First-principles data

| crystal | symmetry | case | functional | volume per atom [Å3/atom] | measured |
|---|---|---|---|---|---|
| In8SeSTe6 | Cmm2 | at 3 GPa | DFT-PBE | 28.6 | - |
| Ta3SbN4O4 | Cm | - | DFT-r2SCAN | 13.6 | - |
| ordered In0.5Al0.5 | R-3m | - | DFT-PBEsol | 21.2 | - |
| Zr6AlSiC4 | P-6m2 | - | DFT-PBE | 15.6 | - |
| In2Ga2Al3Sb7 | I-4m2 | - | DFT-PBE | 32.2 | - |
| B2 AuZn | - | +1% biaxial strain in the (001) plane | DFT-PBE | 16.2 | unstrained AuZn (Pm-3m): volume 15.58 Å³/atom (diffraction) |
| FeGa3 | P42/mnm | +1% biaxial strain in the (001) plane | PET-OMAD-S+D3(BJ) (machine-learned potential) | 15.0 | unstrained FeGa3 (P42/mnm): volume 16.07 Å³/atom (diffraction) |
| Mg2TiSiO6 | R3 | -1.6% biaxial strain in the (10-10) plane | PET-MAD-S 1.6 (machine-learned potential) | 9.2 | - |